When substitutional zinc on the gallium site in Ga2Si2O7 (space group C2/m) (1-in-8 replacement) is calculated with r2SCAN+rVV10, the net spin magnetisation per cell is 1 μ_B and the largest local spin magnetic moment μ_spin is 0.090 μ_B.

When a neutral vacant rhodium site in IrRh2CoO8 (space group Cmmm) (24-atom host supercell) is calculated with HSEsol, the largest local spin magnetic moment μ_spin is 0.698 μ_B.

When a (010)-oriented surface of MnFe4 (space group Fmmm) (slab thickness = 3.9 Å) is calculated with DFT-PBEsol (remark: doubtful), the net spin moment is 1.77 μB/atom.

We ran vdW-DF-cx on Li3Ag3Au5 (space group Cm) (remark: doubtful: it includes the strain energy of another functional's geometry) and found that its Li3Au8–Li3Ag8 mixing energy (C2/m endmembers as reference) is -31.68 meV/atom.

When a (001)-oriented surface of AuHf (space group P4/nmm) (slab thickness = 12.5 Å) is calculated with DFT-r2SCAN, the electron work function is 4.07 eV.

When Li2MgZrSe4 (space group P2/m) is calculated with DFT-PBEsol, the V/N is 20.0 A^3/atom.

When a (100)-oriented surface of Ti2Ni (space group I4/mcm) (slab thickness = 11.9 Å) is calculated with MEAM (force field), the surface energy is 3.27 J m-2.

When InGaS3 (space group P61) is calculated with DD-RSH-CAM, the computed largest gap near EF is 3.713 eV and the computed energy gap between occupied and unoccupied states is 3.713 eV. In the lab, it shows a band gap of 2.73 eV (imaging spectroscopic ellipsometry).

When a (11-20)-oriented surface of InAlSbAs (space group P3m1) (slab thickness = 4.3 Å) is calculated with DFT-r2SCAN, the electron affinity (EA) is 3.61 eV.

We ran WC on a (100)-oriented surface of V2MoO6 (space group P42/mnm) (slab thickness = 9.3 Å) and found that its net spin moment is 0.09 μB/atom.

We ran DFT-r2SCAN on Ca3MgMo4O16 (space group C2) (remark: doubtful) and found that its me* is 5.18 m0.

We ran r2SCAN+D3(BJ) on a neutral vacant potassium site in KTaO3 (space group Cmmm) (30-atom supercell, referenced to the pure elements) and found that its formation enthalpy is 4.77 eV.

We ran DFT-r2SCAN on a neutral vacant palladium site (next to 2 Fe and 10 Pd) in FePd7 (space group Fm-3m) (32-atom host supercell) and found that its density of electronic states g(E) within roughly 0.4 eV on either side of the Fermi level is 0.981 states/eV per atom, its near-EF spin polarization is -47.74 %, its net spin magnetisation per cell is 24.09 μ_B and its largest local spin magnetic moment μ_spin is 3.648 μ_B.

We ran BEEF-vdW on a neutral vacant antimony site in Ti5GaSb2 (space group I4/mcm) (32-atom host supercell) and found that its density of electronic states g(E) within roughly 0.4 eV on either side of the Fermi level is 1.019 states/eV per atom.

When substitutional palladium on the titanium site in cubic TiAl3 (1-in-8 replacement) is calculated with DFT (LDA) (remark: doubtful: it includes the strain energy of another functional's geometry), the substitutional energy is 0.40 eV.

When the (10-11) surface of Sr2P (space group R-3m) (11.2 Å film) is calculated with BLYP, the density of electronic states g(E) within roughly 0.2 eV on either side of the Fermi level is 0.515 states/eV per atom.